Relaxed structures from a DFT study of Ir on Ba's site in BaTiO3 (R3m)

They can include metastable forms and reference structures, such as a clean host or a free molecule. Learned potentials proposed many of the starting structures, and made any amorphous part.

A periodic cell (Ba11IrO36Ti12, charge +5), relaxed in r2SCAN with forces of up to 0.15 eV/Å left:
60
Lattice="-5.6797 6.5584 -4.6628 2.8399 8.198 4.6628 5.6797 6.5584 -4.6628" pbc="T T T"
Ba 0.055 9.794 -6.901
O -1.461 12.195 -6.935
O 1.394 12.265 -6.88
O -0.005 14.732 -6.873
O 1.446 17.296 -6.851
Ti -0.012 13.057 -6.033
Ti -2.701 8.334 -5.833
Ba -0.005 16.297 -4.664
O -1.46 8.918 -4.616
O 1.391 8.963 -4.576
O 4.246 9.036 -4.626
O -0.011 11.36 -4.572
Ba 2.849 11.424 -4.628
Ba -2.835 11.461 -4.63
O 4.259 13.936 -4.607
O 1.506 13.962 -4.57
O 2.838 16.498 -4.562
O 5.259 6.783 -4.278
Ti 5.669 9.742 -3.657
Ti 0.147 9.812 -3.533
Ti 2.824 14.665 -3.464
Ti -2.706 4.785 -3.316
Ti 2.617 5.02 -3.349
Ba 0.159 12.997 -2.458
Ba 2.882 8.179 -2.364
O 0.021 17.975 -2.35
O -1.456 5.723 -2.301
O 1.375 5.69 -2.268
Ba -2.904 8.115 -2.337
O -1.416 10.61 -2.277
O 1.435 10.603 -2.259
O 2.86 13.096 -2.273
Ba 5.649 13.065 -2.32
O 5.646 18.015 -2.321
O -0.013 8.099 -2.225
O 4.212 10.651 -2.225
O 1.341 15.536 -2.246
O 4.271 15.557 -2.25
O -1.571 15.376 -2.056
O -2.859 13.205 -1.986
Ti -2.744 11.192 -1.26
Ti 2.927 11.424 -1.21
Ti 5.734 16.189 -1.18
Ti -0.087 6.627 -1.102
Ir -2.103 14.281 -0.59
O 1.428 2.511 0.045
Ba 0.023 9.812 0.037
O -1.651 12.524 0.032
O 5.632 14.649 0.048
O -0.336 14.68 -0.022
Ba 2.812 14.726 0.008
O -0.025 4.867 0.076
O 1.409 7.323 0.069
O 4.187 7.365 0.147
O 2.846 9.809 0.095
O 4.336 12.249 0.068
O 1.306 12.335 0.066
Ti 2.772 8.199 0.993
O 1.349 8.995 2.36
Ba 2.822 11.4 2.379

A periodic cell (Ba11IrO36Ti12, charge +4, atomic moments summing to 0.9 μB), relaxed in r2SCAN with forces of up to 0.15 eV/Å left:
60
Lattice="-5.6797 6.5584 -4.6628 2.8399 8.198 4.6628 5.6797 6.5584 -4.6628" pbc="T T T"
O 0.147 14.493 -7.358
Ba 0.045 9.812 -6.942
O 2.881 9.816 -6.936
O 1.443 12.135 -6.85
O 1.376 17.183 -6.844
Ti -2.684 8.289 -5.847
Ti 0.121 12.972 -5.759
O 4.503 8.664 -4.726
O -1.434 8.942 -4.676
O 1.36 13.883 -4.714
O 2.703 6.5 -4.619
Ba -0.031 6.567 -4.624
Ir -5.188 7.344 -4.636
O 1.461 9.024 -4.581
O -4.216 9.082 -4.634
O -0.012 11.44 -4.611
Ba -2.811 11.477 -4.605
Ba 2.882 11.457 -4.586
O 4.249 13.945 -4.612
O -1.42 13.966 -4.566
Ba -0.035 16.324 -4.622
O 2.751 16.396 -4.56
O 2.459 20.589 -4.602
O -3.251 6.608 -4.531
Ti 0.21 9.812 -3.46
Ti 2.906 14.832 -3.475
Ti -2.948 4.789 -3.383
Ti 5.724 10.007 -3.37
Ti 2.708 5.072 -3.296
O 0.027 17.968 -2.398
Ba -0.024 3.277 -2.309
O 4.164 5.641 -2.278
O 1.392 5.696 -2.258
O -1.408 5.763 -2.268
O 0.03 8.143 -2.267
Ba -2.825 8.174 -2.296
Ba 2.932 8.184 -2.286
O 4.295 10.524 -2.311
O -1.412 10.585 -2.292
O 1.408 10.61 -2.298
O -2.85 12.958 -2.259
O 2.848 13.036 -2.27
Ba -0.004 13.143 -2.269
Ba 5.699 13.116 -2.282
O 1.323 15.496 -2.273
O 4.166 15.539 -2.31
Ti -2.596 11.421 -1.256
Ti -0.11 6.609 -1.155
Ti 2.853 11.607 -1.065
Ti 5.807 16.22 -1.135
Ba 0.066 9.806 0.035
O 4.323 12.231 -0.004
O 1.456 12.329 0.033
O -0.022 4.871 0.087
O 1.447 7.333 0.064
O 2.852 9.771 0.143
O -1.359 12.14 0.066
Ti 2.785 8.154 1.102
O 1.255 8.934 2.317
O 3.965 8.981 2.774

A periodic cell (Ba11IrO36Ti12, charge +4, atomic moments summing to 2.7 μB), relaxed in r2SCAN:
60
Lattice="-5.6797 6.5584 -4.6628 2.8399 8.198 4.6628 5.6797 6.5584 -4.6628" pbc="T T T"
O 0.174 14.43 -7.36
Ba 0.043 9.815 -6.949
O 2.889 9.804 -6.928
O 1.447 12.109 -6.821
O 1.387 17.185 -6.846
Ti -2.699 8.345 -5.849
Ti 0.112 12.968 -5.749
O 4.542 8.613 -4.766
O -1.435 8.952 -4.682
O 1.362 13.888 -4.709
O 2.7 6.51 -4.617
Ba -0.032 6.573 -4.628
Ir -5.185 7.338 -4.629
O 1.465 9.033 -4.58
O -4.193 9.102 -4.649
O -0.015 11.444 -4.594
Ba -2.807 11.489 -4.604
Ba 2.89 11.46 -4.575
O 4.252 13.949 -4.61
O -1.412 13.98 -4.569
Ba -0.03 16.333 -4.631
O 2.419 20.521 -4.598
O -3.334 6.608 -4.475
O 2.748 16.391 -4.547
Ti 0.215 9.818 -3.456
Ti 2.898 14.831 -3.477
Ti -2.947 4.779 -3.352
Ti 5.762 10.015 -3.392
Ti 2.733 5.097 -3.291
O 0.041 17.981 -2.412
Ba -0.017 3.289 -2.318
O 1.388 5.7 -2.27
O -1.416 5.768 -2.274
O 0.031 8.149 -2.274
Ba -2.814 8.189 -2.281
Ba 2.94 8.19 -2.289
O 4.32 10.494 -2.338
O -1.407 10.584 -2.279
O 1.415 10.611 -2.293
O -2.831 12.939 -2.309
O 2.849 13.035 -2.271
Ba -0.003 13.147 -2.266
Ba 5.699 13.109 -2.278
O 1.289 15.497 -2.255
O 4.156 15.541 -2.298
O 4.143 5.654 -2.227
Ti -2.591 11.451 -1.263
Ti -0.095 6.621 -1.155
Ti 5.794 16.205 -1.154
Ti 2.85 11.609 -1.053
O 1.442 7.332 0.046
Ba 0.062 9.809 0.031
O 4.325 12.23 -0.011
O 1.461 12.334 0.035
O -0.014 4.877 0.082
O 2.851 9.775 0.136
O -1.347 12.144 0.07
Ti 2.794 8.152 1.104
O 1.23 8.917 2.296
O 3.89 8.971 2.754

A periodic cell (Ba11IrO36Ti12, charge +3), relaxed in r2SCAN with forces of up to 0.55 eV/Å left:
60
Lattice="-5.6797 6.5584 -4.6628 2.8399 8.198 4.6628 5.6797 6.5584 -4.6628" pbc="T T T"
Ba 0.063 9.888 -6.974
O 2.782 9.892 -7.023
O -1.44 12.284 -6.935
O 1.419 12.395 -6.894
O -0.047 14.78 -6.817
Ti 0.024 13.135 -5.971
Ti -2.611 8.284 -5.885
O 2.803 6.525 -4.622
Ba 0.045 6.562 -4.643
O -4.614 8.318 -4.648
O -1.529 9.015 -4.57
O 1.322 9.022 -4.585
O 4.117 9.058 -4.582
O -0.003 11.444 -4.6
Ba -2.823 11.479 -4.63
Ba 2.836 11.488 -4.643
O 4.25 13.914 -4.579
O 1.476 14.007 -4.571
Ba 0.016 16.386 -4.626
O 2.922 16.483 -4.596
Ti 3.002 4.98 -3.522
Ti 5.441 9.746 -3.514
Ti 0.114 9.912 -3.516
Ti 2.906 14.677 -3.523
Ti -2.699 4.84 -3.388
Ba 0.109 13.074 -2.398
Ba 0.041 3.244 -2.28
O -1.428 5.732 -2.302
Ba -2.85 8.2 -2.316
Ba 2.823 8.177 -2.332
O 1.401 10.623 -2.301
O 4.244 10.633 -2.281
O -4.172 10.696 -2.26
O 2.859 13.109 -2.274
Ba 5.714 13.075 -2.289
O 1.463 15.642 -2.268
O 4.301 15.58 -2.265
O 2.777 3.266 -2.205
O 1.376 5.763 -2.241
O -0.022 8.141 -2.209
O -1.443 10.811 -2.203
O -1.404 15.49 -2.215
O -2.798 13.462 -1.91
Ti 0.049 6.577 -1.237
Ti 5.73 16.243 -1.179
Ti -2.87 11.359 -1.148
Ti 2.915 11.527 -1.117
Ir -1.97 14.637 -0.531
Ba 0.013 9.824 0.01
O 1.367 12.293 0.045
O 4.187 12.26 0.018
O -0.056 14.731 -0.037
O 0.072 4.691 0.092
O 1.41 7.333 0.131
O 4.176 7.349 0.125
O 2.847 9.806 0.071
O 6.995 12.245 0.112
O -1.569 12.781 0.071
Ti 2.82 8.205 1.041
O 1.385 9.109 2.393

A periodic cell (Ba11IrO36Ti12, atomic moments summing to 0.9 μB), relaxed in r2SCAN with forces of up to 0.13 eV/Å left:
60
Lattice="-5.6797 6.5584 -4.6628 2.8399 8.198 4.6628 5.6797 6.5584 -4.6628" pbc="T T T"
O 2.848 9.808 -6.87
O 1.444 12.29 -6.863
O 0.001 14.798 -6.854
O -2.86 9.886 -6.841
Ba -0.05 9.864 -6.824
O 1.478 17.351 -6.778
O -1.443 12.325 -6.75
Ti 2.733 8.286 -5.775
Ti -0.126 13.09 -5.772
Ti -3.043 8.166 -5.673
O 3.061 6.533 -4.551
O -2.805 6.574 -4.551
Ba -0.035 6.572 -4.573
O 1.467 8.966 -4.58
Ba 2.753 11.484 -4.568
O 4.262 13.945 -4.638
O -1.397 13.979 -4.552
O -4.237 9.068 -4.538
O -1.399 9.061 -4.506
O 4.246 9.082 -4.542
O 0.015 11.511 -4.536
O 1.45 13.996 -4.523
O 2.857 16.413 -4.513
O 1.534 18.871 -4.336
Ti -3.038 5.023 -3.441
Ti 5.528 9.68 -3.416
Ti -0.151 9.846 -3.353
Ti 2.688 14.851 -3.425
Ti 2.718 4.856 -3.303
Ba 5.401 12.986 -2.449
O 1.439 5.776 -2.276
Ba 2.795 8.187 -2.261
O 4.269 10.612 -2.263
Ba -0.066 3.281 -2.211
O -1.416 5.772 -2.245
Ba -2.924 8.224 -2.222
O 0.011 8.231 -2.243
O -1.397 10.669 -2.213
O 1.44 10.666 -2.194
O 2.798 13.09 -2.21
O -2.698 13.187 -2.175
Ba -0.027 13.16 -2.233
O 1.464 15.591 -2.225
O 4.332 15.556 -2.197
O -1.326 15.653 -2.248
Ti -0.156 6.532 -1.11
Ti 2.689 11.529 -1.092
Ti -2.92 11.556 -1.013
Ir 7.514 14.028 -0.783
O -0.001 4.963 0.017
Ba 2.768 4.94 0.144
Ba -0.044 9.839 0.103
O 2.849 9.84 0.127
Ba 5.637 9.881 0.085
O -1.339 12.267 0.143
O 1.46 12.284 0.088
O 4.333 12.337 0.127
O 1.473 7.431 0.17
Ti 2.81 8.27 1.153
O 1.574 9.033 2.532

A periodic cell (Ba11IrO36Ti12, charge -1), relaxed in r2SCAN with forces of up to 0.33 eV/Å left:
60
Lattice="-5.6797 6.5584 -4.6628 2.8399 8.198 4.6628 5.6797 6.5584 -4.6628" pbc="T T T"
O 2.85 9.802 -6.855
O 1.456 12.287 -6.86
O 0.014 14.797 -6.859
O -2.852 9.888 -6.845
Ba -0.042 9.872 -6.841
O 1.461 17.332 -6.814
O -1.432 12.321 -6.749
Ti -0.125 13.1 -5.757
Ti -3.029 8.184 -5.686
Ti 2.742 8.26 -5.742
Ba -0.03 6.573 -4.577
O 1.463 8.979 -4.573
Ba 2.768 11.483 -4.561
O -1.381 13.979 -4.568
O 4.259 13.951 -4.646
O -2.799 6.576 -4.55
O 2.994 6.584 -4.486
O -4.234 9.065 -4.543
O -1.394 9.059 -4.511
O 4.257 9.09 -4.533
O 0.021 11.508 -4.534
O 1.449 13.992 -4.523
O 2.842 16.408 -4.506
O 1.506 18.864 -4.354
Ti -3.034 5.018 -3.444
Ti 5.547 9.684 -3.403
Ti -0.146 9.848 -3.351
Ti 2.696 14.871 -3.435
Ti 2.739 4.904 -3.341
Ba 5.387 12.979 -2.454
O 1.435 5.773 -2.264
Ba -0.056 3.28 -2.208
O -1.409 5.77 -2.247
Ba -2.92 8.232 -2.223
O 0.013 8.225 -2.241
Ba 2.804 8.195 -2.239
O 4.265 10.601 -2.248
O -1.393 10.659 -2.223
O 1.434 10.658 -2.186
O 2.788 13.077 -2.192
O -2.618 13.167 -2.233
Ba -0.003 13.161 -2.227
O 1.464 15.595 -2.223
O 4.319 15.554 -2.195
O -1.324 15.656 -2.246
Ti -0.145 6.531 -1.114
Ti 2.694 11.512 -1.076
Ti -2.936 11.627 -1.053
Ir 7.426 13.973 -0.867
O -0.003 4.963 0.015
Ba 2.767 4.936 0.132
Ba -0.047 9.841 0.114
O 2.846 9.836 0.145
Ba 5.636 9.888 0.087
O -1.339 12.261 0.148
O 1.457 12.277 0.101
O 4.321 12.341 0.13
O 1.47 7.423 0.177
Ti 2.794 8.237 1.214
O 1.55 9.043 2.526

A periodic cell (Ba11IrO36Ti12, charge +5), relaxed in r2SCAN with forces of up to 0.17 eV/Å left:
60
Lattice="-5.6797 6.5584 -4.6628 2.8399 8.198 4.6628 5.6797 6.5584 -4.6628" pbc="T T T"
O 0.155 14.494 -7.362
Ba 0.052 9.812 -6.936
O 2.881 9.81 -6.93
O 1.451 12.138 -6.839
O 1.382 17.185 -6.842
Ti -2.672 8.292 -5.881
Ti 0.118 12.963 -5.739
O 4.544 8.633 -4.73
O -1.46 8.933 -4.671
O 1.362 13.885 -4.704
Ba -0.02 6.565 -4.624
Ir -5.175 7.36 -4.636
O 1.464 9.011 -4.578
O -4.239 9.068 -4.638
O -0.013 11.436 -4.609
Ba -2.811 11.479 -4.608
Ba 2.879 11.459 -4.575
O 4.251 13.94 -4.615
O -1.424 13.955 -4.571
Ba -0.038 16.319 -4.625
O 2.763 16.392 -4.555
O 2.487 20.635 -4.616
O -3.309 6.635 -4.527
Ti 0.214 9.806 -3.454
Ti 2.908 14.822 -3.481
Ti 5.714 10.019 -3.35
Ti -2.931 4.787 -3.334
Ti 2.706 5.059 -3.298
O 0.029 17.967 -2.401
Ba -0.024 3.282 -2.322
O 4.184 5.629 -2.3
O 1.398 5.702 -2.264
O -1.417 5.759 -2.279
O 0.024 8.143 -2.268
Ba -2.822 8.176 -2.281
Ba 2.931 8.171 -2.291
O 4.291 10.525 -2.307
O -1.412 10.601 -2.284
O 1.409 10.605 -2.298
O 2.845 13.039 -2.267
Ba -0.006 13.134 -2.27
Ba 5.692 13.11 -2.29
O 1.33 15.496 -2.273
O 4.183 15.534 -2.302
O -2.863 12.976 -2.245
Ti -2.606 11.421 -1.253
Ti -0.105 6.614 -1.158
Ti 5.789 16.204 -1.166
Ti 2.845 11.611 -1.059
Ba 0.06 9.817 0.028
O 4.319 12.236 0.001
O 1.44 12.332 0.034
O 5.599 14.679 0.029
O -0.02 4.856 0.083
O 1.437 7.333 0.056
O 2.848 9.769 0.136
O -1.403 12.19 0.086
Ti 2.775 8.152 1.086
O 1.262 8.936 2.311
O 3.97 8.989 2.773

A periodic cell (Ba11IrO36Ti12, charge +6, atomic moments summing to 0.9 μB), relaxed in r2SCAN with forces of up to 0.66 eV/Å left:
60
Lattice="-5.6797 6.5584 -4.6628 2.8399 8.198 4.6628 5.6797 6.5584 -4.6628" pbc="T T T"
O 0.201 14.388 -7.409
O -1.478 12.202 -6.966
Ba 0.042 9.827 -6.949
O 2.889 9.789 -6.914
O 1.4 17.189 -6.854
O 1.468 12.115 -6.784
Ti -2.664 8.368 -5.871
Ti 0.101 12.95 -5.694
O 4.615 8.541 -4.789
O -1.446 8.956 -4.671
O 1.382 13.903 -4.676
Ba -0.034 6.574 -4.63
Ir -5.204 7.321 -4.631
O 1.463 9.022 -4.575
O -4.208 9.05 -4.637
Ba -2.793 11.498 -4.617
O -0.008 11.456 -4.586
Ba 2.902 11.452 -4.554
O 4.258 13.945 -4.615
O -1.411 13.953 -4.578
Ba -0.038 16.347 -4.624
O 2.447 20.575 -4.604
O 2.766 16.38 -4.544
O -3.411 6.594 -4.443
Ti 2.868 14.807 -3.515
Ti 0.223 9.799 -3.446
Ti 5.772 10.049 -3.382
Ti -2.915 4.814 -3.261
Ti 2.701 5.076 -3.331
O 0.034 17.986 -2.393
Ba -0.013 3.292 -2.329
O -1.439 5.745 -2.303
O 1.4 5.711 -2.285
Ba -2.792 8.193 -2.269
O 0.021 8.15 -2.274
Ba 2.945 8.175 -2.311
O 4.334 10.48 -2.344
O -1.414 10.623 -2.277
O 1.421 10.604 -2.295
O -2.867 12.995 -2.258
O 2.849 13.036 -2.263
Ba 5.68 13.106 -2.272
O 1.3 15.502 -2.252
O 4.189 15.546 -2.281
Ba -0.007 13.146 -2.239
Ti 5.715 16.193 -1.251
Ti -0.075 6.641 -1.153
Ti -2.6 11.448 -1.244
Ti 2.82 11.616 -1.05
O 1.423 7.328 0.02
Ba 0.047 9.844 0.01
O 4.329 12.243 0.007
O 1.455 12.32 0.031
O 5.611 14.694 0.027
O 0 4.869 0.067
O 2.857 9.76 0.138
O -1.417 12.203 0.09
Ti 2.749 8.158 1.081
O 1.235 8.923 2.261
O 3.867 8.968 2.813

A periodic cell (Ba11IrO36Ti12, charge +5), relaxed in r2SCAN with forces of up to 0.19 eV/Å left:
60
Lattice="-5.6797 6.5584 -4.6628 2.8399 8.198 4.6628 5.6797 6.5584 -4.6628" pbc="T T T"
O 0.156 14.49 -7.364
Ba 0.051 9.816 -6.941
O 2.879 9.801 -6.922
O -1.491 12.193 -6.95
O 1.45 12.138 -6.832
O 1.379 17.184 -6.843
Ti -2.67 8.296 -5.876
Ti 0.091 12.97 -5.714
O 4.563 8.628 -4.732
O -1.452 8.935 -4.671
O 1.381 13.892 -4.684
Ba -0.019 6.565 -4.627
Ir -5.185 7.358 -4.634
O 1.46 9.014 -4.575
O -4.225 9.058 -4.641
O -0.008 11.445 -4.608
Ba -2.812 11.474 -4.609
Ba 2.882 11.457 -4.568
O -1.409 13.946 -4.586
O 4.255 13.938 -4.618
Ba -0.041 16.324 -4.626
O 2.485 20.629 -4.608
O -3.309 6.623 -4.524
O 2.766 16.379 -4.55
Ti 2.881 14.817 -3.497
Ti 0.212 9.801 -3.449
Ti 5.715 10.015 -3.355
Ti -2.923 4.834 -3.294
Ti 2.702 5.069 -3.307
O 0.032 17.964 -2.394
Ba -0.025 3.281 -2.318
O -1.445 5.746 -2.304
O 1.391 5.703 -2.269
O 0.019 8.141 -2.269
Ba -2.823 8.183 -2.28
Ba 2.939 8.173 -2.301
O 4.296 10.519 -2.312
O -1.41 10.602 -2.288
O 1.411 10.601 -2.297
O -2.865 12.979 -2.267
O 2.852 13.039 -2.266
Ba -0.008 13.137 -2.256
Ba 5.685 13.108 -2.286
O 1.337 15.493 -2.273
O 4.201 15.541 -2.289
Ti -2.598 11.436 -1.256
Ti 5.753 16.21 -1.208
Ti -0.081 6.632 -1.134
Ti 2.839 11.615 -1.06
O 1.423 7.326 0.038
Ba 0.052 9.835 0.029
O 4.331 12.235 0.008
O 1.457 12.315 0.022
O 5.603 14.681 0.036
O -0.022 4.856 0.075
O 2.853 9.751 0.14
O -1.418 12.186 0.073
Ti 2.77 8.158 1.1
O 1.266 8.928 2.297
O 3.962 8.979 2.768

A periodic cell (Ba11IrO36Ti12, charge +5, atomic moments summing to 1.8 μB), relaxed in r2SCAN:
60
Lattice="-5.6797 6.5584 -4.6628 2.8399 8.198 4.6628 5.6797 6.5584 -4.6628" pbc="T T T"
O 0.199 14.413 -7.433
Ba 0.05 9.818 -6.954
O 2.887 9.794 -6.918
O 1.388 17.184 -6.862
O 1.453 12.114 -6.811
Ti -2.667 8.36 -5.84
Ti 0.09 12.951 -5.693
O 4.556 8.6 -4.784
O -1.424 8.963 -4.669
O 1.371 13.896 -4.698
Ba -0.034 6.569 -4.631
Ir -5.189 7.334 -4.633
O 1.461 9.029 -4.575
O -4.196 9.085 -4.649
Ba -2.804 11.494 -4.605
O -0.011 11.452 -4.59
Ba 2.89 11.455 -4.563
O -1.408 13.95 -4.583
O 4.256 13.945 -4.621
Ba -0.036 16.334 -4.63
O 2.751 16.385 -4.551
O 2.442 20.563 -4.599
O -3.335 6.604 -4.467
Ti 2.884 14.827 -3.485
Ti 0.22 9.797 -3.438
Ti 5.764 10.039 -3.402
Ti -2.939 4.815 -3.296
Ti 2.702 5.089 -3.322
O 0.037 17.979 -2.39
Ba -0.023 3.297 -2.324
O 1.392 5.706 -2.273
O 4.185 5.651 -2.288
O -1.441 5.753 -2.301
O 0.024 8.149 -2.274
Ba -2.808 8.197 -2.273
Ba 2.947 8.182 -2.307
O 4.328 10.482 -2.345
O -1.408 10.604 -2.283
O 1.422 10.604 -2.289
O -2.854 12.982 -2.267
O 2.853 13.036 -2.269
Ba 5.682 13.1 -2.275
O 1.3 15.502 -2.254
O 4.172 15.541 -2.297
Ba -0.004 13.149 -2.244
Ti -2.579 11.447 -1.238
Ti 5.766 16.207 -1.19
Ti -0.093 6.628 -1.144
Ti 2.836 11.614 -1.057
O 1.429 7.325 0.028
Ba 0.054 9.829 0.031
O 4.338 12.229 0.004
O 1.474 12.313 0.022
O 5.548 14.7 0.038
O -0.013 4.886 0.064
O -1.371 12.148 0.068
O 2.859 9.752 0.151
Ti 2.747 8.146 1.093
O 1.236 8.908 2.281
O 3.867 8.976 2.819

A periodic cell (Ba25IrO78Ti26, charge +5), relaxed in r2SCAN with forces of up to 0.10 eV/Å left:
130
Lattice="-2.8399 11.4772 -4.6628 -8.5196 -1.6396 -9.3255 -5.6797 6.5584 9.3255" pbc="T T T"
O -9.898 4.139 -11.555
O -9.934 9.036 -11.506
Ti -11.334 9.827 -10.613
O -8.507 3.316 -9.263
O -12.773 10.654 -9.259
O -9.945 5.771 -9.222
O -11.347 8.178 -9.211
Ba -8.525 8.217 -9.25
O -9.895 10.69 -9.224
O -7.109 10.671 -9.208
O -14.166 13.078 -9.241
Ti -8.507 1.509 -8.217
Ti -11.34 6.56 -8.228
Ti -8.508 11.49 -8.244
Ba -8.511 4.903 -6.969
Ba -11.319 9.849 -6.997
Ba -5.732 9.861 -6.967
O -8.5 0.039 -6.877
O -9.96 2.492 -6.901
O -7.047 2.507 -6.886
O -11.356 4.907 -6.871
O -5.635 4.928 -6.9
O -12.795 7.406 -6.868
O -9.883 7.399 -6.858
O -7.077 7.378 -6.899
O -8.49 9.8 -6.853
O -12.715 12.306 -6.89
O -9.936 12.319 -6.878
Ti -11.315 3.276 -5.923
Ti -5.664 3.292 -5.917
Ti -8.524 8.197 -5.873
Ti -11.299 13.113 -5.913
Ba -8.475 1.649 -4.662
O -5.652 1.627 -4.554
O -9.878 4.126 -4.566
O -7.086 4.144 -4.554
O -4.186 4.17 -4.555
Ba -5.676 6.525 -4.631
Ba -11.311 6.555 -4.648
O -12.747 9.036 -4.566
Ba -14.129 11.45 -4.606
Ba -8.53 11.506 -4.64
O -5.68 11.451 -4.574
O -12.908 14.023 -4.569
O -15.837 14.214 -4.603
O -8.492 6.557 -4.53
O -9.918 9.043 -4.531
O -6.901 9.031 -4.546
O -11.349 11.463 -4.544
O -9.929 13.957 -4.542
O -3.296 11.712 -4.249
Ti -8.461 4.925 -3.577
Ti -11.325 9.867 -3.562
Ti -2.81 4.784 -3.446
Ti -5.86 9.975 -3.309
Ti -14.057 14.686 -3.283
Ba -11.155 3.209 -2.431
Ba -5.644 3.274 -2.308
O -2.818 3.321 -2.263
Ba -14.191 8.184 -2.28
Ba -8.487 8.208 -2.294
O -5.598 8.223 -2.285
Ba -11.331 13.11 -2.3
O -14.223 13.157 -2.295
Ba -5.661 13.156 -2.323
O -12.796 15.613 -2.285
O -4.212 0.861 -2.202
O -8.478 3.265 -2.222
O -10.026 5.734 -2.187
O -7.06 5.786 -2.222
O -4.266 5.786 -2.225
O -11.383 8.157 -2.249
Ba -2.811 8.186 -2.217
O -4.237 10.616 -2.245
O -12.793 10.688 -2.227
O -9.909 10.673 -2.2
O -7.107 10.668 -2.235
O -8.513 13.089 -2.2
O -12.911 5.585 -2.013
Ti -2.781 1.52 -1.178
Ti -5.647 6.554 -1.242
Ti -11.199 6.719 -1.133
Ti -14.195 11.329 -1.141
Ti -8.634 11.571 -1.125
Ir -13.454 4.495 -0.548
O -11.682 4.887 0.026
Ba -8.456 4.925 0.018
Ba -2.837 4.912 0.036
Ba -8.49 14.76 -0.02
O -4.287 2.489 0.125
O -1.408 2.549 0.079
O -5.676 4.914 0.093
O -9.956 7.331 0.088
O -7.114 7.415 0.104
O -4.22 7.41 0.109
O -12.781 7.452 0.094
O -8.512 9.794 0.119
Ba -5.643 9.843 0.061
Ba -11.352 9.868 0.054
O -12.735 12.339 0.093
O -9.901 12.315 0.101
O -7.05 12.296 0.105
O -11.356 14.728 0.097
Ti -5.612 13.087 1.038
Ti -5.654 3.292 1.08
Ti -11.445 13.156 1.131
Ti -8.391 8.267 1.175
Ba -5.631 6.567 2.32
O -4.241 4.133 2.449
Ba -11.351 6.596 2.38
O -9.943 9.039 2.434
O -7.087 9.015 2.425
Ba -8.502 11.431 2.366
O -5.657 11.453 2.438
O -7.043 13.968 2.401
O -7.138 4.123 2.452
O -8.507 6.518 2.452
O -9.882 14.094 2.466
O -8.545 16.542 2.72
Ti -8.392 14.534 3.407
Ti -8.45 4.96 3.463
Ti -5.598 9.899 3.452
Ba -8.536 8.217 4.686
O -7.091 5.719 4.769
O -5.65 8.188 4.793
O -7.106 10.721 4.767
O -8.499 13.318 4.76
O -4.308 5.758 4.878
Ti -5.738 6.607 5.686
O -7.15 7.414 7.045
